Relaxed structures from a DFT study of Br on O's site in PbTiO3 (P4mm)

They can include metastable forms and reference structures, such as a clean host or a free molecule. Learned potentials proposed many of the starting structures, and made any amorphous part.

A periodic cell (BrO35Pb12Ti12, charge +1), relaxed in r2SCAN with forces of up to 0.13 eV/Å left:
60
Lattice="7.6846 -3.8423 4.4826 3.8423 7.6846 -4.4826 -3.8423 7.6846 4.4826" pbc="T T T"
O 3.828 5.776 -2.816
Ti 5.75 5.822 -2.394
O 1.94 1.949 -0.568
O 1.926 5.829 -0.6
O 5.756 5.878 -0.627
O 2.032 9.58 -0.604
Pb 3.972 3.978 0.011
Pb 7.667 3.849 0.121
Pb 7.749 7.556 0.145
Pb 0.014 7.684 0.132
Pb 0.012 11.516 0.127
Pb 3.725 11.595 0.146
Pb 3.728 7.601 0.162
Ti 1.913 1.923 1.357
O 1.918 -0.001 1.476
O -0.013 1.921 1.482
O 3.849 1.93 1.486
O 1.907 3.858 1.488
O 5.757 -0.014 1.662
O 7.668 1.915 1.699
O 9.607 3.839 1.656
O 5.755 3.871 1.68
O 3.846 5.728 1.744
O -0.024 5.75 1.669
O 0.005 9.606 1.699
O 7.693 5.738 1.766
O 1.88 7.664 1.765
O 5.76 7.664 1.821
O 3.831 9.59 1.793
O 1.889 11.539 1.758
Ti 5.714 1.931 2.071
Ti 9.586 1.932 2.115
Ti 1.905 5.702 2.121
Ti 9.648 5.749 2.117
Ti 5.775 5.783 2.232
Ti 1.949 9.605 2.194
Ti 5.749 9.588 2.238
O 5.676 1.922 3.839
O 5.703 -1.89 3.928
Br 1.924 1.915 3.86
O 1.892 5.64 3.885
O -1.896 5.696 3.946
O 5.769 5.732 4.004
O 1.955 9.612 3.953
O 5.741 9.589 4.01
Pb 7.557 0.143 4.473
Pb 0.142 7.573 4.476
Pb 7.559 11.423 4.469
Pb 3.934 3.921 4.642
Pb 3.844 7.703 4.606
O 5.787 -0.001 6.19
O 5.786 3.85 6.234
O 0.001 5.794 6.181
O 3.858 5.78 6.223
O 5.769 7.68 6.187
O 3.844 1.918 6.294
O 1.918 3.838 6.302
Ti 1.913 5.736 6.649
Ti 5.785 5.775 6.589
Ti 5.73 1.905 6.666

A periodic cell (BrO35Pb12Ti12, charge +1), relaxed in r2SCAN with forces of up to 0.32 eV/Å left:
60
Lattice="7.6846 -3.8423 4.4826 3.8423 7.6846 -4.4826 -3.8423 7.6846 4.4826" pbc="T T T"
O 3.884 5.428 -2.639
Ti 5.786 5.394 -2.223
O 1.912 2.043 -0.608
O 1.954 5.797 -0.599
O 1.944 9.552 -0.611
O 5.8 5.535 -0.47
Pb 3.809 11.514 0.04
Pb -0.001 3.873 0.06
Pb 3.829 3.87 0.088
Pb 3.795 7.647 0.109
Pb -0.044 7.688 0.064
Pb 7.738 7.652 0.091
Pb 7.69 3.804 0.17
O 9.791 3.825 1.602
O 5.849 7.661 1.619
O 2.014 11.353 1.641
Br 1.533 0.008 1.683
O 5.709 0.034 1.67
O 7.7 1.933 1.711
O 5.748 3.826 1.716
O 1.994 4.018 1.698
O 7.734 5.691 1.657
O 0.012 5.761 1.715
O 3.855 5.831 1.742
O 1.89 7.681 1.657
O 3.846 9.513 1.701
O 0.012 9.606 1.705
O 3.793 1.958 1.779
O 0.044 2.26 1.863
Ti 5.746 9.559 2.01
Ti 9.686 1.916 2.13
Ti 9.687 5.75 2.117
Ti 5.788 5.753 2.104
Ti 5.768 1.94 2.162
Ti 1.915 5.854 2.207
Ti 1.907 9.524 2.171
Ti 1.963 2.288 2.312
O 5.821 -1.917 3.849
O 5.854 9.582 3.809
O 5.799 1.937 3.923
O -1.953 5.654 3.865
O 5.824 5.781 3.87
O 1.864 9.55 3.939
O 1.856 5.859 3.98
O 1.937 2.113 4.067
Pb 7.656 7.647 4.498
Pb 0.081 7.736 4.5
Pb 3.918 3.882 4.603
Pb 3.886 7.711 4.592
O 5.683 0.007 6.105
O 3.849 1.977 6.127
O 5.708 7.681 6.102
O 1.919 3.867 6.237
O 5.764 3.863 6.189
O -0.06 5.745 6.21
O 3.816 5.771 6.159
Ti 1.872 5.801 6.545
Ti 5.769 1.899 6.603
Ti 5.768 5.807 6.615
Pb 3.54 3.817 8.481

A periodic cell (BrO68Pb23Ti23, charge +1), relaxed in r2SCAN:
115
Lattice="-11.5269 3.8423 0 0 -11.5269 4.4826 -3.8423 7.6846 8.9651" pbc="T T T"
O -9.605 3.842 1.452
O -9.606 0.025 1.648
O -1.916 -0.003 1.638
O -11.539 1.933 1.643
O -7.67 1.934 1.639
O -3.838 -1.92 1.66
O -5.755 0.013 1.661
O -3.831 1.929 1.666
Ti -9.607 -1.888 2.098
Ti -5.749 -1.907 2.088
Ti -1.927 -1.92 2.106
Ti -5.746 1.922 2.111
Ti -1.893 1.929 2.058
Ti -9.605 1.963 2.053
O -5.717 -5.77 3.842
O -1.842 1.917 3.818
O -9.607 2.002 3.815
Br -9.615 5.742 3.831
O -9.604 -5.755 3.881
O -1.943 -5.734 3.863
O -9.605 -1.856 3.855
O -5.743 -1.896 3.855
O -1.926 -1.913 3.872
O -5.757 1.922 3.877
Pb -7.562 -7.792 4.45
Pb -7.56 -3.713 4.446
Pb -11.64 -3.705 4.454
Pb -3.843 -7.673 4.555
Pb -3.821 -3.833 4.559
Pb -11.519 0.026 4.579
Pb -7.698 0.015 4.57
Pb -3.846 0.003 4.577
Pb -11.651 3.725 4.625
Pb -7.593 3.71 4.607
Pb -3.849 3.824 4.581
Ti -9.606 -5.754 5.816
O -7.671 -5.754 5.937
O -11.535 -5.749 5.94
O -9.604 -3.817 5.935
O -5.766 -7.688 6.119
O -1.917 -7.662 6.125
O -3.857 -5.755 6.146
O -5.772 -3.827 6.119
O -11.546 -1.909 6.12
O -7.672 -1.911 6.117
O -9.608 0 6.138
O -1.938 -3.839 6.168
O -3.842 -1.928 6.17
O -5.746 -0.005 6.154
O -11.545 1.89 6.22
O -7.676 1.887 6.206
O -3.833 1.909 6.159
O -13.474 3.822 6.222
O -5.74 3.82 6.183
O -7.687 5.749 6.24
O -13.482 7.678 6.178
O -9.61 3.82 6.262
O -11.543 5.755 6.257
Ti -5.794 -5.758 6.547
Ti -9.61 -1.94 6.541
Ti -1.945 -5.752 6.604
Ti -5.754 -1.915 6.606
Ti -5.741 1.898 6.642
Ti -5.802 5.745 6.621
Ti -1.944 -1.941 6.677
Ti -9.61 1.923 6.66
Ti -13.437 5.754 6.662
Ti -9.615 5.751 6.697
O -5.846 -5.769 8.306
O -9.612 -1.998 8.3
O -13.46 -1.93 8.369
O -5.77 -1.932 8.369
O -13.473 1.893 8.44
O -9.611 1.886 8.418
O -5.743 1.896 8.399
O -5.766 5.745 8.383
O -13.468 5.767 8.42
O -13.477 9.575 8.361
O -9.607 5.759 8.46
Pb -3.963 7.577 8.936
Pb -7.692 0.002 9.045
Pb -3.839 3.834 9.043
Pb -7.689 3.85 9.042
Pb -11.528 7.678 9.047
Pb -7.703 7.697 9.041
Pb -3.855 -3.869 9.058
Pb -11.644 -3.752 9.082
Pb -7.582 -3.75 9.073
Pb -11.513 -0.011 9.053
Pb -3.853 0.008 9.059
Pb -11.519 3.856 9.059
O -3.863 -5.766 10.624
O -7.681 -1.904 10.641
O -3.838 -1.916 10.643
O -13.47 0.006 10.639
O -9.608 -0.017 10.618
O -5.759 0.005 10.643
O -11.539 1.908 10.629
O -7.681 1.915 10.602
O -3.846 1.926 10.641
O -13.445 3.84 10.641
O -9.611 3.841 10.636
O -5.772 3.848 10.625
O -11.526 5.771 10.636
O -9.607 -3.845 10.719
O -5.749 -3.843 10.67
O -11.541 -1.903 10.669
Ti -13.449 1.927 11.026
Ti -9.599 -1.953 11.092
Ti -13.476 -1.923 11.093
Ti -5.764 -1.907 11.096
Ti -9.591 1.913 11.052
Ti -5.772 1.94 11.062
O -5.802 -1.906 12.848
O -9.584 -1.918 12.856

A periodic cell (BrO35Pb12Ti12, charge +1), relaxed in HSE06 with forces of up to 0.13 eV/Å left:
60
Lattice="7.6846 -3.8423 4.4826 3.8423 7.6846 -4.4826 -3.8423 7.6846 4.4826" pbc="T T T"
O 3.829 5.775 -2.825
Ti 5.751 5.823 -2.399
O 5.757 5.882 -0.674
O 1.918 5.815 -0.635
O 2.029 9.577 -0.641
O 1.939 1.946 -0.547
Pb 3.969 3.974 0.036
Pb 7.668 3.849 0.147
Pb 3.729 7.598 0.191
Pb 7.753 7.559 0.177
Pb 0.007 7.692 0.168
Pb 0.004 11.506 0.159
Pb 3.727 11.597 0.174
Ti 1.914 1.924 1.376
O 1.919 0.012 1.475
O 0.001 1.92 1.486
O 3.839 1.93 1.482
O 1.907 3.847 1.483
O 5.753 -0.013 1.651
O 7.667 1.915 1.688
O 9.611 3.839 1.65
O 5.754 3.868 1.666
O -0.024 5.748 1.659
O 3.843 5.728 1.728
O 1.884 7.662 1.748
O -0.005 9.606 1.717
O 1.894 11.538 1.742
O 7.695 5.741 1.756
O 5.76 7.663 1.815
O 3.829 9.588 1.787
Ti 5.714 1.932 2.074
Ti 9.588 1.933 2.123
Ti 1.906 5.7 2.118
Ti 9.649 5.75 2.121
Ti 5.774 5.784 2.226
Ti 1.95 9.606 2.198
Ti 5.75 9.588 2.244
O 5.67 1.925 3.8
O 1.897 5.637 3.841
O 5.712 -1.892 3.898
Br 1.93 1.918 3.872
O -1.899 5.707 3.915
O 1.949 9.61 3.917
O 5.771 5.736 3.959
O 5.74 9.585 3.976
Pb 7.557 0.137 4.502
Pb 0.136 7.574 4.505
Pb 7.563 11.424 4.499
Pb 3.848 7.693 4.638
Pb 3.942 3.933 4.679
O 5.786 0 6.183
O 5.785 3.859 6.243
O 0 5.793 6.167
O 3.864 5.778 6.239
O 5.768 7.672 6.198
O 3.846 1.921 6.293
O 1.917 3.843 6.295
Ti 5.784 5.778 6.637
Ti 5.73 1.908 6.675
Ti 1.911 5.735 6.658

A periodic cell (BrO35Pb12Ti12, net moment 1 μB), relaxed in HSE06 with forces of up to 0.14 eV/Å left:
60
Lattice="7.6846 -3.8423 4.4826 3.8423 7.6846 -4.4826 -3.8423 7.6846 4.4826" pbc="T T T"
O 3.824 5.743 -2.82
Ti 5.747 5.81 -2.369
O 1.914 5.844 -0.664
O 1.942 1.944 -0.591
O 5.757 5.861 -0.631
O 2.026 9.575 -0.649
Pb 7.659 3.851 0.136
Pb 3.928 3.969 0.07
Pb 3.727 7.599 0.186
Pb 7.765 7.552 0.163
Pb 0.004 7.694 0.161
Pb 0.002 11.505 0.153
Pb 3.728 11.598 0.174
Ti 1.914 1.93 1.45
O 1.92 -0.114 1.479
O -0.04 1.921 1.492
O 3.879 1.931 1.499
O 1.907 3.971 1.476
O 9.609 3.838 1.633
O 5.754 -0.013 1.663
O 7.665 1.92 1.666
O 5.755 3.872 1.671
O 7.693 5.739 1.735
O -0.031 5.778 1.664
O 3.85 5.764 1.743
O 1.883 7.681 1.725
O -0.004 9.606 1.703
O 1.896 11.516 1.721
O 5.777 7.668 1.819
O 3.834 9.586 1.796
Ti 5.718 1.933 2.082
Ti 9.585 1.931 2.096
Ti 1.901 5.72 2.144
Ti 9.651 5.746 2.108
Ti 5.776 5.791 2.212
Ti 1.947 9.606 2.194
Ti 5.757 9.591 2.246
O 5.682 1.933 3.812
O 5.714 -1.891 3.892
Br 1.924 1.918 3.913
O -1.894 5.676 3.893
O 1.895 5.659 3.88
O 5.773 5.734 3.945
O 1.946 9.611 3.913
O 5.747 9.584 3.98
Pb 7.606 0.13 4.527
Pb 0.089 7.582 4.547
Pb 7.616 11.433 4.525
Pb 3.831 7.688 4.633
Pb 3.94 3.936 4.672
O 5.784 -0.002 6.168
O 5.774 3.849 6.227
O 0.008 5.756 6.187
O 3.857 5.779 6.219
O 5.754 7.68 6.179
O 3.848 1.918 6.286
O 1.931 3.838 6.302
Ti 5.782 5.778 6.635
Ti 5.729 1.905 6.655
Ti 1.916 5.729 6.654

A periodic cell (BrO35Pb12Ti12, charge +1), relaxed in DD-RSH-CAM with forces of up to 0.22 eV/Å left:
60
Lattice="7.6846 -3.8423 4.4826 3.8423 7.6846 -4.4826 -3.8423 7.6846 4.4826" pbc="T T T"
O 3.825 5.77 -2.827
Ti 5.748 5.823 -2.401
O 1.917 5.823 -0.65
O 5.753 5.878 -0.692
O 2.021 9.577 -0.659
O 1.936 1.946 -0.552
Pb 3.97 3.971 0.054
Pb 7.67 3.841 0.163
Pb 3.734 7.614 0.195
Pb 7.748 7.567 0.184
Pb 0.004 7.693 0.19
Pb -0.002 11.503 0.18
Pb 3.735 11.588 0.185
Ti 1.913 1.924 1.363
O 1.92 0.006 1.468
O -0.005 1.922 1.48
O 3.843 1.931 1.474
O 1.907 3.854 1.476
O 9.607 3.839 1.65
O 5.759 -0.018 1.655
O 7.67 1.914 1.682
O 5.757 3.869 1.662
O 3.842 5.734 1.718
O 7.694 5.743 1.746
O -0.028 5.754 1.665
O 1.886 7.665 1.741
O -0.007 9.605 1.73
O 1.895 11.534 1.738
O 5.762 7.662 1.816
O 3.828 9.589 1.796
Ti 5.716 1.931 2.066
Ti 9.587 1.934 2.122
Ti 1.904 5.701 2.115
Ti 9.648 5.749 2.118
Ti 5.774 5.785 2.215
Ti 1.953 9.605 2.204
Ti 5.753 9.588 2.236
Br 1.935 1.925 3.843
O 5.678 1.926 3.779
O 1.898 5.642 3.824
O 5.705 -1.89 3.89
O -1.897 5.699 3.913
O 5.768 5.731 3.933
O 1.955 9.608 3.91
O 5.743 9.582 3.959
Pb 7.556 0.145 4.526
Pb 0.143 7.575 4.528
Pb 7.56 11.421 4.522
Pb 3.936 3.926 4.69
Pb 3.85 7.696 4.657
O 5.782 0.001 6.184
O 0 5.787 6.168
O 3.868 5.775 6.246
O 5.767 7.667 6.206
O 3.852 1.922 6.303
O 1.919 3.847 6.304
O 5.781 3.862 6.252
Ti 5.784 5.778 6.64
Ti 5.729 1.905 6.686
Ti 1.909 5.734 6.663

A periodic cell (BrO35Pb12Ti12, net moment 1 μB), relaxed in DD-RSH-CAM:
60
Lattice="7.6846 -3.8423 4.4826 3.8423 7.6846 -4.4826 -3.8423 7.6846 4.4826" pbc="T T T"
O 3.82 5.74 -2.821
Ti 5.746 5.809 -2.374
O 1.911 5.849 -0.679
O 5.754 5.86 -0.651
O 2.022 9.572 -0.667
O 1.941 1.947 -0.591
Pb 11.456 3.746 0.059
Pb 7.661 3.846 0.149
Pb 3.928 3.965 0.086
Pb 3.729 7.605 0.193
Pb 7.764 7.557 0.172
Pb 0.001 7.696 0.181
Pb -0.005 11.501 0.171
Pb 3.73 11.596 0.183
Ti 1.914 1.93 1.447
O 1.919 -0.117 1.471
O -0.044 1.921 1.491
O 3.883 1.931 1.492
O 1.907 3.975 1.47
O 9.606 3.837 1.633
O 5.756 -0.018 1.664
O 7.665 1.918 1.662
O 5.759 3.874 1.666
O 7.695 5.744 1.726
O -0.035 5.782 1.669
O 3.852 5.768 1.735
O 1.887 7.681 1.721
O -0.005 9.607 1.713
O 1.898 11.515 1.719
O 5.779 7.668 1.82
O 3.834 9.585 1.8
Ti 5.718 1.933 2.075
Ti 9.585 1.934 2.096
Ti 1.901 5.722 2.14
Ti 9.652 5.746 2.104
Ti 5.776 5.793 2.204
Ti 1.951 9.606 2.195
Ti 5.758 9.589 2.246
O 5.687 1.936 3.792
O 5.706 -1.889 3.884
Br 1.932 1.918 3.909
O -1.894 5.669 3.885
O 1.896 5.659 3.861
O 5.772 5.731 3.924
O 1.953 9.608 3.901
O 5.75 9.58 3.967
Pb 7.609 0.134 4.546
Pb 0.092 7.582 4.566
Pb 3.938 3.935 4.687
Pb 3.832 7.689 4.652
O 5.781 0.003 6.166
O 5.771 3.856 6.231
O 0.009 5.753 6.182
O 3.857 5.775 6.225
O 5.753 7.676 6.184
O 3.85 1.922 6.293
O 1.93 3.839 6.309
Ti 5.782 5.78 6.646
Ti 5.727 1.904 6.66
Ti 1.914 5.727 6.658
